Y2Mn3Ni(01-12) surface (R-3m) by DFT-r2SCAN => vacuum work function 3.1 eV
ThTi6N2 (P21212) by DFT-r2SCAN => net magnetization 0.0 Bohr magnetons per atom
BaCaSi (P4/nmm) by DFT-r2SCAN => mean atomic volume 34 Å^3/atom
SiO2 (I-42d) by DFT-HSE06 => calculated minimum direct energy gap 7.11 eV; vs experiment: SiO2 (P42/mnm): optical gap 8.75 eV (single crystal, 290 K, optical absorption threshold)
Y3ScSi3 (Pnma) by DFT-r2SCAN => mean atomic volume 22 Å^3/atom
CuPd2F6 (Pbca) by DFT-r2SCAN => formation energy per atom -1.5 eV atom⁻¹
CaCd11Al12As12S12 (R3m) by r2SCAN+rVV10 => formation energy per atom -0.8 eV atom⁻¹
KLiTiF5 (P4/nmm) by r2SCAN+U => mean atomic volume 12 Å^3/atom
MnAl3Ge (Cmcm) by DFT-r2SCAN => highest magnetic moment on any atom 3.34 μ_B, magnetization 0.00 T, absolute spin polarisation at the Fermi level 0.00 %, E(lowest non-FM order) − E(FM) -113 meV per magnetic atom
SrCa2BiN3 (I-42m) by DFT-r2SCAN => net magnetization 0.0 Bohr magnetons per atom
Cu5InO4 (P2/c) by r2SCAN+rVV10 => calculated electronic band gap 0.2 eV
MnCoGe2 (P21/m) by DFT-r2SCAN => formation energy per atom -0.1 eV atom⁻¹